Calculated properties

Zr2Si in I4/mcm
functional: r2SCAN
atomic volume: 19.4 Å³ per atom
expt.: volume 19.39 Å³/atom (diffraction)

graphite (C) in P63/mmc, +0.5% biaxial strain in the (0001) plane
functional: LDA
atomic volume: 8.5 Å³ per atom
expt.: unstrained C (P63/mmc): volume 8.82 Å³/atom (diffraction)

TaSiC2 in P3m1
functional: PBEsol
room-temperature resistivity: 66.9 uOhm cm

B4 MgSe, -1% isotropic strain within the (0001) plane
functional: PBEsol
calculated band-gap energy: 2.61 eV
expt.: unstrained MgSe (zinc blende, F-43m): band gap 4.05 eV (300 K)